First-principles data

La2PbTiO6 (R-3, #148); GGA-PBE; lattice constant a 6.129 Å; lattice constant c 14.18 Å; density 6.790 g/cm³; mean distance to the nearest neighbour 2.124 Å
Cd3ZnS3Se (Pm), +2.25% uniaxial strain along [010]; DFT-LDA; mean electron mass 0.12 electron masses
MgZn3O4 (P3m1, #156), -1.5% (10-10) biaxial strain; rigid-ion Morse (force field); energy relative to the unstrained cell 2.331 meV/atom; mean in-plane stress, positive in tension -2.086 GPa
D022 VNi3; r2SCAN meta-GGA; volume 11 Å³ per atom [measured: volume = 11.14 Å³/atom (diffraction)]